First-principles data

| crystal | space group | system | functional | remark | calculated E_g^dir [eV] | lab value |
|---|---|---|---|---|---|---|
| Pb2Sn2Se2TeS | P4/mmm, tetragonal | - | PBE | doubtful: the gap is so narrow that the bands may be crossed or inverted | 0.127 | - |
| PbZnSSe | P3m1, trigonal | -3% uniaxial deformation along [0001] | HSE06@PBE | - | 0.936 | - |
| cubic AlN | F-43m, cubic | +2.4% uniaxial deformation along [111] | GW (G0W0 from PBE) | - | 5.299 | AlN (F-43m): smallest direct gap = 5.93 eV (film, spectroscopic ellipsometry) |
| MgZnSe2 | P3m1, trigonal | (0001) plane strained biaxially by +1.6% | HSE06@PBE | - | 2.487 | - |
| HfSnO4 | Cmmm, orthorhombic | (100) plane strained biaxially by +1.6% | GLLB-SC | - | 4.344 | - |
| zinc-blende AlSb | - | -0.5% uniaxial deformation along [111] | GW (G0W0 from PBE) | - | 2.272 | unstrained AlSb (F-43m): smallest direct gap = 2.22 eV (300 K, optical) |
| Al2InGaO6 | P-3m1, trigonal | - | r2SCAN | - | 3.687 | - |
| Mg2CdZn3O6 | R3 | - | HSE03 | - | 2.710 | - |